Ag₃Ni (P6̄m2, No. 187) was studied in GGA-PBEsol (remark: without LO-TO splitting), where its top optical phonon equals 230 cm-1.
CaMg2N2 (P-3m1) was studied in GGA-PBEsol (remark: without LO-TO splitting), where its top optical phonon equals 496 cm-1.
AlBP₂ (R3m, No. 160) (+1.6% uniaxial strain along [0001], other dimensions held) was studied in GGA-PBEsol (remark: without LO-TO splitting), where its top optical phonon equals 687 cm-1.
Within r²SCAN, NiRhAl2 (P4/mmm) (remark: without LO-TO splitting) is found to have a top optical phonon of 362 cm-1.
Within GGA-PBEsol, hexagonal niobium diboride (remark: without LO-TO splitting) is found to have a top optical phonon of 815 cm-1.
C₂TaV (P6̄m2, No. 187) was studied in r²SCAN (remark: without LO-TO splitting), where its top optical phonon equals 780 cm-1.
Within EAM (force field), MoTaW2 (P4/mmm) (remark: without LO-TO splitting) is found to have a top optical phonon of 233 cm-1.
Within GGA-PBEsol, CuAu-I ordered InGaAs2 (P-4m2) (remark: without LO-TO splitting) is found to have a top optical phonon of 239 cm-1.
BeCd₂Se₃ (I4̄m2, No. 119) was studied in LDA (remark: without LO-TO splitting), where its top optical phonon equals 482 cm-1.
L12 trinickel silicide (-0.8% uniaxial strain along [111]) was studied in GGA-PBEsol (remark: without LO-TO splitting), where its top optical phonon equals 341 cm-1.
rock-salt barium sulfide (Fm3̄m, No. 225) was studied in GGA-PBEsol (remark: without LO-TO splitting), where its top optical phonon equals 145 cm-1. Experiment gives it a highest zone-centre phonon of 150 cm⁻¹ (infrared reflection TO mode).
Within PET-MAD-S 1.6 (machine-learned potential), CMoN₂Nb₂ (P3m1, No. 156) (remark: without LO-TO splitting) is found to have a top optical phonon of 676 cm-1.
Within PET-MAD-S 1.6 (machine-learned potential), AlNbC (R3m) (remark: without LO-TO splitting) is found to have a top optical phonon of 623 cm-1.
Within GGA-PBEsol, lead metatantalate (PbTa₂O₆) (P3̄1m, No. 162) (remark: without LO-TO splitting) is found to have a top optical phonon of 751 cm-1.
Within GGA-PBEsol, CaF2 (Fm-3m) (+1% uniaxial strain along [001]) (remark: without LO-TO splitting) is found to have a top optical phonon of 321 cm-1. In experiments on unstrained CaF2 (fluorite, Fm-3m), the highest zone-centre phonon is 320 cm⁻¹ (Raman spectroscopy).
CN₂VZr₂ (P3m1, No. 156) was studied in PET-MAD-S 1.6 (machine-learned potential) (remark: without LO-TO splitting), where its top optical phonon equals 627 cm-1.